{"formula": "HfGaTe", "sg": "P4/nmm", "xc": "DFT (PBE)", "mean atomic volume [Å³/atom]": 21.7}
{"formula": "TiGd4O4Se4", "sg": "C2/m", "experiment": "volume = 19.56 Å³/atom (diffraction)", "xc": "DFT (PBE)", "mean atomic volume [Å³/atom]": 20.0}
{"formula": "Fe2CaSrO5", "sg": "C2", "xc": "PBE+U", "mean atomic volume [Å³/atom]": 13.4}
{"formula": "In2MgSe4", "sg": "P-42m", "xc": "r²SCAN+rVV10", "mean atomic volume [Å³/atom]": 28.1}